{"compound": "AlPtPd₂", "space_group": "#123", "method": "HSE06", "atomic volume [Å3/atom]": 14.5}
{"compound": "MgZn3O4", "space_group": "Pmmm", "method": "PBEsol", "atomic volume [Å3/atom]": 9.7}
{"compound": "ZnAgCa₄", "space_group": "#123", "method": "PBEsol", "atomic volume [Å3/atom]": 29.2}
{"compound": "Ca4PAsI2", "space_group": "P2/m", "method": "PBEsol", "atomic volume [Å3/atom]": 29.2}
{"compound": "Pb₄PBiO", "space_group": "#107", "method": "r2SCAN", "atomic volume [Å3/atom]": 27.9}
{"compound": "delafossite InCuO2", "space_group": "R-3m", "observed": "volume = 13.60 Å³/atom (diffraction)", "method": "SG4", "atomic volume [Å3/atom]": 13.7}
{"compound": "TiLa₂MgO₆", "space_group": "#148", "observed": "TiLa2MgO6 (P21/c): volume = 12.10 Å³/atom (diffraction)", "method": "PBEsol", "atomic volume [Å3/atom]": 12.0}
{"compound": "InAlS2", "space_group": "Cc", "method": "PET-OMAD-S (machine-learned potential)", "atomic volume [Å3/atom]": 23.2}
{"compound": "PSeCl", "space_group": "R3m", "method": "PET-OMAD-S+D3(BJ) (machine-learned potential)", "atomic volume [Å3/atom]": 20.6}
{"compound": "Al₅PtTi", "space_group": "#123", "method": "mBEEF", "atomic volume [Å3/atom]": 16.1}
{"compound": "PtMo₂Ti₃", "space_group": "#123", "system": "external pressure of 4 GPa", "method": "EAM (force field)", "atomic volume [Å3/atom]": 16.1}
{"compound": "Zr5Mo2", "space_group": "I4/mmm", "method": "HSE06", "atomic volume [Å3/atom]": 20.6}
{"compound": "AlNb₂", "space_group": "#69", "method": "PBEsol", "atomic volume [Å3/atom]": 16.9}
{"compound": "In₄PAs₂Sb", "space_group": "#82", "method": "GFN1-xTB (tight binding)", "atomic volume [Å3/atom]": 29.1}
{"compound": "ordered Zr₀.₅Ti₀.₅Te₂", "space_group": "#12", "system": "-1.2% uniaxial strain parallel to [100]", "method": "r2SCAN+D3(BJ)", "atomic volume [Å3/atom]": 28.7}
{"compound": "TiNbRu3Ga", "space_group": "Amm2", "method": "r2SCAN", "atomic volume [Å3/atom]": 14.6}
{"compound": "BaO3", "space_group": "Aea2", "method": "r2SCAN", "atomic volume [Å3/atom]": 16.7}
{"compound": "Al₂ZnSe₄", "space_group": "#121", "observed": "Al2ZnSe4 (I-4): volume = 23.58 Å³/atom (diffraction)", "method": "HSE06", "atomic volume [Å3/atom]": 24.2}
{"compound": "Mo₂AlNaO₈", "space_group": "#164", "observed": "Mo2AlNaO8 (C2/c): volume = 14.07 Å³/atom (diffraction)", "method": "mBEEF", "atomic volume [Å3/atom]": 14.0}
{"compound": "Ag₂BeGeS₄", "space_group": "#121", "method": "HSE06", "atomic volume [Å3/atom]": 19.8}
{"compound": "Al₃SeS", "space_group": "#10", "method": "PBEsol", "atomic volume [Å3/atom]": 19.2}
{"compound": "AlLa₂Te", "space_group": "#63", "method": "BEEF-vdW", "atomic volume [Å3/atom]": 32.5}
{"compound": "GaZn₂NaO₄", "space_group": "#121", "method": "HSE06", "atomic volume [Å3/atom]": 12.4}
{"compound": "PdRbCsS₂", "space_group": "#44", "method": "MACE-MPA-0 (machine-learned potential)", "atomic volume [Å3/atom]": 28.7}